Computed values

Experiment gives bulk Bi2Se2Te (alloy, R-3m) a band gap of 0.25 eV (ARPES at 10-80 K). An atomically thin sheet of skippenite (Bi<sub>2</sub>Se<sub>2</sub>Te) (thickness of 3 layers) was studied in PBEsol+D3, where its calculated electronic band gap equals 0.6 eV.
Within DFT (PBEsol), MnRh(110) (Pm-3m, #221) (4.2 Å thick film) is found to have a work function of 4.7 eV.
NiCu<sub>4</sub> (C2/m, #12) was studied in PW91 (remark: doubtful: it includes the strain energy of another functional's geometry), where its formation energy equals 0.1 eV/atom.
Within DFT (PBEsol), Mg<sub>6</sub>SeTe<sub>5</sub> (P-3m1, #164) is found to have a formation energy of -0.9 eV/atom.
Within DFT (PBE), the (001) surface of tetragonal WSi2 (I4/mmm) (3.9 Å film) is found to have a mean nearest-neighbour (NN) spacing of 2.534 Å, a film thickness (nucleus to nucleus) of 2.499 Å and a shortest interatomic distance of 2.499 Å.
Within PET-OMat-S (machine-learned potential), the (100) surface of NiFe (C2/m) (8.2 Å film) is found to have a specific surface energy of 2.0 J m⁻².
Substitutional F on the C site in Hf<sub>2</sub>TiCN<sub>2</sub> (P3m1, #156) (substituted fraction x = 1/4) was studied in r2SCAN meta-GGA, where its lattice constant a equals 3.185 Å, its lattice constant c equals 7.694 Å, its avg. dopant–NN distance (6 neighbors) equals 2.379 Å and its change in average atomic volume equals 0.641 %.
MoSi (P2<sub>1</sub>3, #198) was studied in DFT (PBEsol), where its density of states within about 0.2 eV of the Fermi energy equals 0.678 states/eV per atom.
Within DFT (PBEsol), B2 AuMg(110) (4.6 Å thick film) is found to have a mean nearest-neighbour (NN) spacing of 2.770 Å, a film thickness (nucleus to nucleus) of 2.514 Å and a shortest interatomic distance of 2.770 Å.
PtPdSi<sub>2</sub>(010) (P2<sub>1</sub>/m, #11) (7.1 Å thick film) was studied in DFT (PBEsol), where its density of states within about 0.2 eV of the Fermi energy equals 0.366 states/eV per atom.
InAl<sub>2</sub>P<sub>3</sub>(11-20) (P3m1, #156) (8.0 Å thick film) was studied in DFT-LDA, where its calculated smallest valence-to-conduction band gap at the same k-point equals 1.543 eV.
TaWGe2Si2 (Amm2) was studied in DFT (PBE), where its calculated electronic band gap equals 0.0 eV.